Simulation summary

## B20 CoSi in P2_13, No. 198, (001) plane strained biaxially by -4.5%
PET-OMat-S+D3(BJ) (machine-learned potential) results
strain energy per atom: 65.74 meV/atom
mean in-plane stress σ∥ (positive = tensile): -23.56 GPa

## orthorhombic ordered PdIn1.5Al0.5 in Cmmm, No. 65
PET-OMat-S (machine-learned potential) results
min. optical phonon freq. at Γ (imag. as negative): 50.37 cm-1

## HfTaTi2Si4 in Pmmm, at 3 GPa
optB88-vdW results
electronic density of states near the Fermi level (within about 0.2 eV): 0.534 states/eV per atom

## monoclinic ScTaO4 in Pc, No. 7, P = 12 GPa
GGA-PBEsol results
longest Sc–neighbour distance in the first coordination sphere: 2.175 Å
volumetric strain: -6.470 %

## delafossite CuRhO2 in R-3m, No. 166, [0001]–[1-100] shear strain: +0.75%
GGA-PBEsol results
remark: without LO-TO splitting
highest-frequency Γ mode without LO–TO splitting: 688 cm-1

## Zr2CN in R-3m
r²SCAN results
electronic density of states near the Fermi level (within about 0.2 eV): 0.244 states/eV per atom
average electron speed at the Fermi level: 8.558 10⁵ m/s

## Zr2CSn MAX phase
r²SCAN results
electronic density of states near the Fermi level (within about 0.2 eV): 0.379 states/eV per atom

## TiTaRuCo5 in Pmm2
MACE-MPA-0 (machine-learned potential) results
ΔEf: -0.2 eV/atom

## tetragonal Ba2AlTaO6 in P4/mmm, No. 123
GGA-PBE results
isotropic shear modulus μ (Hill approximation): 104.7 GPa
polycrystalline Young's modulus (Hill): 256.7 GPa
elastic stiffness c11: 308.9 GPa
elastic stiffness c12: 99.86 GPa
elastic stiffness c13: 99.33 GPa

## trigonal ordered Cd0.5Zn0.5S0.5Se0.5 in P3m1, No. 156
GGA-PBEsol results
isotropic shear modulus μ (Hill approximation): 21.47 GPa
polycrystalline Young's modulus (Hill): 57.80 GPa
elastic stiffness c11: 91.24 GPa
elastic stiffness c12: 49.64 GPa
elastic stiffness c13: 42.71 GPa

## rhombohedral Sr2BN2Br in R-3m, No. 166, (0001) plane strained biaxially by -1%
GGA-PBEsol results
remark: without LO-TO splitting
highest-frequency Γ mode without LO–TO splitting: 1736 cm-1

## monoclinic ordered Cd0.5Zn0.5Al2O4 in Cm, No. 8, [010]–[100] shear strain: +3.38%
GGA-PBEsol results
strain energy per atom: 1.328 meV/atom
shear stress: 1.238 GPa

## Sb2SeTe2, two-dimensional (2D) nanosheet, +1.5% equibiaxial in-plane strain
HSE results
remark: doubtful
E_vac − E_VBM: 5.3 eV

## hexagonal ordered Hg0.5Zn0.5Se in P6_3mc, No. 186, cell parameters taken from HgZnS2
Stillinger-Weber (force field) results
isotropic shear modulus μ (Hill approximation): 23.57 GPa
polycrystalline Young's modulus (Hill): 65.09 GPa
elastic stiffness c11: 105.5 GPa
elastic stiffness c12: 68.96 GPa
elastic stiffness c13: 84.75 GPa
elastic stiffness c33: 165.2 GPa

## cubic PbHfO3 in Pm-3m, No. 221, initial space group: Pm-3m
HSE results
computed Eg (direct): 3.533 eV
experimental value: PbHfO3 (perovskite, Pbam): band gap = 3.4 eV (optical measurement)

## tetragonal ordered Si0.5Ge0.25Sn0.25 in P-4m2, No. 115, -3% strain applied along the [001] axis
GGA-PBEsol results
min. optical phonon freq. at Γ (imag. as negative): 69.68 cm-1